Computed values

DFT-PBEsol gives Pt2GeSi (space group Pmn21) an a-axis lattice constant of 3.638 angstrom, a b-axis lattice constant of 5.707 angstrom, a c-axis lattice parameter of 5.993 angstrom, a D$_{calc}$ of 13.10 g/cm³, an avg. NN distance r$_{NN}$ of 2.460 angstrom and a shortest Si–neighbor distance in the first coordination shell of 2.424 angstrom.

rev-vdW-DF2 predicts that PbSnBr2I2 (space group R3m) has an a-axis lattice constant of 4.451 angstrom, a c-axis lattice parameter of 39.94 angstrom, a D$_{calc}$ of 5.377 g/cm³ and an avg. NN distance r$_{NN}$ of 3.103 angstrom.

DFT-PBE gives VNbO4 (space group Pmma) (-3% uniaxial strain along [010]) an a-axis lattice constant of 6.104 angstrom, a b-axis lattice constant of 3.853 angstrom, a c-axis lattice parameter of 9.071 angstrom, a D$_{calc}$ of 3.236 g/cm³, an avg. NN distance r$_{NN}$ of 1.885 angstrom and a shortest V–neighbor distance in the first coordination shell of 1.785 angstrom.

DFT-PBE gives ZnCdTe$_{2}$ (space group #156) an a-axis lattice constant of 4.496 angstrom, a c-axis lattice parameter of 7.434 angstrom, a D$_{calc}$ of 5.524 g/cm³ and an avg. NN distance r$_{NN}$ of 2.722 angstrom.

DFT-PBEsol predicts that Mo$_{2}$WSi$_{6}$ (space group #21) has an a-axis lattice constant of 4.579 angstrom, a b-axis lattice constant of 7.925 angstrom, a c-axis lattice parameter of 6.581 angstrom, a D$_{calc}$ of 7.568 g/cm³, an avg. NN distance r$_{NN}$ of 2.553 angstrom and a shortest Mo–neighbor distance in the first coordination shell of 2.562 angstrom.

DFT-PBE predicts that Fe$_{3}$MnNb$_{2}$Si$_{3}$ (space group #46) has an a-axis lattice constant of 6.553 angstrom, a b-axis lattice constant of 11.21 angstrom and a c-axis lattice parameter of 6.461 angstrom.

DFT-PBEsol predicts that CoNiSi2 (space group Pmn21) (+2% biaxial strain in the (001) plane) has an a-axis lattice constant of 3.185 angstrom, a b-axis lattice constant of 5.283 angstrom, a c-axis lattice parameter of 5.630 angstrom, a D$_{calc}$ of 6.092 g/cm³, an avg. NN distance r$_{NN}$ of 2.270 angstrom and a shortest Co–neighbor distance in the first coordination shell of 2.283 angstrom.

DFT-r2SCAN predicts that MoZn$_{3}$N$_{4}$ (space group #31) has an a-axis lattice constant of 6.506 angstrom, a b-axis lattice constant of 5.631 angstrom, a c-axis lattice parameter of 5.304 angstrom, a D$_{calc}$ of 5.950 g/cm³ and an avg. NN distance r$_{NN}$ of 1.925 angstrom. In experiments on it, a = 6.549, b = 5.673, c = 5.311 Å (295 K, diffraction, on the paper's own axes).

PBE+D3(BJ) predicts that HgClI (space group #115) has an a-axis lattice constant of 4.343 angstrom, a c-axis lattice parameter of 10.78 angstrom, a D$_{calc}$ of 5.928 g/cm³ and an avg. NN distance r$_{NN}$ of 2.686 angstrom.

PBE+U gives CrTl$_{2}$KF$_{6}$ (space group #225) an a-axis lattice constant of 8.996 angstrom.

DFT-PBEsol gives CdZn5SeTe5 (space group P3m1) an a-axis lattice constant of 4.274 angstrom, a c-axis lattice parameter of 21.20 angstrom, a D$_{calc}$ of 5.726 g/cm³ and an avg. NN distance r$_{NN}$ of 2.600 angstrom.

DFT-PBE gives Pd2Si (space group P63/mmc) (at 10 GPa) an a-axis lattice constant of 4.157 angstrom, a c-axis lattice parameter of 5.506 angstrom, a D$_{calc}$ of 9.711 g/cm³ and an avg. NN distance r$_{NN}$ of 2.518 angstrom. Experimentally, Pd2Si (Fe2P type, P-62m) at ambient pressure has a density of 9.589 g/cm³ (X-ray density).